Calculated properties

Formula & Symmetry & Case & Method & Remark & Result & experiment \\
\hline
gamma-Ba$_{4}$Ta$_{2}$O$_{9}$ & No. 176 & -2.4% uniaxial deformation along [1$\bar{1}$00] & DFT (r2SCAN) & - & mean transverse strain ε$_{trans}$ 0.820 % & - \\
ScInPbCl$_{6}$ & No. 149 & - & DFT-PBEsol & - & density ρ 3.488 g/cm³; average nearest-neighbour interatomic distance 2.601 Å; a-axis length 7.028 Å; cell parameter along the c axis 6.452 Å; average Cl-site bond length (3 nearest neighbors) 2.826 Å & - \\
Mo$_{3}$GaC$_{2}$ & No. 194 & - & PET-OMat-S (machine-learned potential) & - & cell volume per atom 12 Å3/atom & - \\
InPS3Se & P1 & - & hybrid DFT (HSE06) & - & E$_{f}$ -0.4 eV atom⁻¹ & - \\
C$_{20}$H$_{10}$N$_{2}$ & No. 2 & under 4.5 GPa pressure & HSE06+D3(BJ) & - & cell volume per atom 8 Å3/atom & C20H10N2 (P-1) at ambient pressure: volume = 10.24 Å³/atom (100 K, diffraction) \\
TiCu2Al & Fm-3m & -2.4% biaxial strain in the (111) plane & EAM (force field) & - & strain energy 9.346 meV/atom; mean in-plane stress (negative in compression) -4.591 GPa & - \\
IrPtRh$_{4}$Ni$_{2}$Al$_{8}$ & No. 44 & -1.5% uniaxial deformation along [001] & DFT (r2SCAN) & - & longest Ir–neighbour distance in the first coordination sphere 2.971 Å; mean transverse strain ε$_{trans}$ 0.452 % & - \\
Cd2CuC10N4O8H14Cl4 & P-1 & - & PET-OMat-S (machine-learned potential) & - & Voigt–Reuss–Hill shear modulus 6.39 GPa; Young's modulus (Voigt–Reuss–Hill average) 16.82 GPa; Poisson's ratio (Voigt–Reuss–Hill average) 0.316; speed of sound (longitudinal, polycrystalline) 3.292 km/s; polycrystalline shear wave velocity 1.709 km/s; θ$_{D}$ from the mean sound velocity 240.9 K & - \\
Ba$_{2}$ZnAl & No. 44 & (100) plane strained biaxially by -0.75% & N12 & - & mean in-plane stress (negative in compression) -0.533 GPa & - \\
TiNbC & No. 156 & P3m1 site ordering, fraction of unlike pairs = 50% & r2SCAN+rVV10 & doubtful: it includes the strain energy of another functional's geometry & ΔE relative to the P$\bar{3}$m1 ordered structure (12% unlike pairs) 8.361 meV/atom & - \\
MnFe$_{6}$Ge$_{6}$ & No. 71 & - & DFT-PBEsol & - & net spin moment 1.0 μ_B/atom & - \\
CeSc2In3 & P4/mmm & - & DFT (LDA) & - & D(E) averaged from about 0.2 eV below to about 0.2 eV above E$_{F}$ 1.619 states/eV per atom & - \\
NiCd$_{6}$ & No. 166 & - & DFT-PBEsol & - & D(E) averaged from about 0.2 eV below to about 0.2 eV above E$_{F}$ 0.266 states/eV per atom & - \\
Zr$_{6}$PdGa & No. 200 & - & TM & - & cell volume per atom 20 Å3/atom & - \\
AlSbSe & P21/m & on the lattice of AlAsSe & HSE06+D3 & - & theoretical minimum direct energy gap 2.028 eV & - \\
Cd$_{2}$PtO$_{4}$ & No. 65 & using the Ca$_{2}$PtO$_{4}$ cell parameters & MACE-MPA-0 (machine-learned potential) & - & Voigt–Reuss–Hill shear modulus 37.55 GPa; Young's modulus (Voigt–Reuss–Hill average) 100.3 GPa; Poisson's ratio (Voigt–Reuss–Hill average) 0.336; speed of sound (longitudinal, polycrystalline) 4.397 km/s; polycrystalline shear wave velocity 2.185 km/s; θ$_{D}$ from the mean sound velocity 298.7 K & - \\
SnGe$_{3}$S$_{2}$TeSe & No. 8 & under 1 GPa pressure & DFT (LDA) & doubtful: the gap is so narrow that the bands may be crossed or inverted & theoretical VBM–CBM gap 0.1 eV & - \\
Na$_{2}$GeMoN$_{4}$ & No. 82 & - & DFT (r2SCAN) & - & bulk modulus B$_{0}$ 81 GPa & - \\
CSe$_{2}$ (carbon diselenide) & No. 64 & under 1.5 GPa pressure & DFT (LDA) & - & theoretical VBM–CBM gap 1.5 eV & - \\
Sc$_{2}$In$_{2}$Al$_{3}$N$_{7}$ & No. 8 & -1.6% uniaxial deformation along [010] & DFT-PBEsol & - & conduction-band effective mass 0.86 mₑ & - \\
Ba$_{3}$Fe$_{2}$GeO$_{9}$ & No. 164 & - & HLE17 & - & spin polarisation in the vicinity of the Fermi level -33.15 %; largest on-site spin moment 3.570 μ_B & - \\
Ag$_{2}$BiGaSe$_{4}$ & No. 12 & - & DFT-PBEsol & - & E$_{f}$ -0.3 eV atom⁻¹ & - \\
CH$_{6}$BF$_{4}$N$_{3}$ & No. 160 & under 2 GPa pressure & mTASK & doubtful & directional harmonic mean hole mass ⟨1/m$_{h}$*⟩⁻¹ 4.410 mₑ & - \\
Ag$_{2}$InGaS$_{4}$ & No. 164 & - & SevenNet-0 (machine-learned potential) & - & bulk modulus B$_{0}$ 59 GPa & - \\